tetragonal SrRh<sub>4</sub>P<sub>3</sub> (No. 123) by DFT (r2SCAN) → phonon resistivity ρ<sub>ph</sub> perpendicular to c at room temperature 17.72 micro-ohm cm, phonon-limited resistivity along the c axis at room temperature 33.26 micro-ohm cm, λ<sub>ep</sub> 0.316, electron mean free path (EMFP) at room temperature 9.008 nm
trigonal Pd<sub>2</sub>Sn<sub>3</sub> (No. 164) by MACE-MPA-0 (machine-learned potential) → bulk elastic modulus 74 GPa
monoclinic In<sub>3</sub>GaP<sub>3</sub>As (No. 8), (001)-plane biaxial strain: -2.4% by DFT (r2SCAN) → elastic strain energy 11.02 meV atom⁻¹, average in-plane normal stress (+ tensile, − compressive) -3.018 GPa
Na2YBiTe4 (P2/m) by PET-MAD-S 1.6 (machine-learned potential) → elastic Debye temperature θ<sub>D</sub> 188.7 K
rhombohedral Mg<sub>3</sub>Ga<sub>2</sub>O<sub>6</sub> (No. 160) by r2SCAN+D3(BJ)-ATM → harmonic average of the effective mass of holes over crystal directions 2.618 m_0
Zn4SSe3 (I-42m), +1% uniaxial strain along [001] by DFT (r2SCAN) (remark: without LO-TO splitting) → highest phonon wavenumber at q = 0 (without LO–TO splitting) 294 1/cm
WMo2S5Te (P3m1), +1% biaxial strain in the (0001) plane by DFT (LDA) → elastic strain energy 2.954 meV atom⁻¹, average in-plane normal stress (+ tensile, − compressive) 2.606 GPa
MnP-type PdSi (No. 62) by DFT (PBEsol) → atomic volume 14.5 Å^3/atom [measured: volume = 14.51 Å³/atom (diffraction)]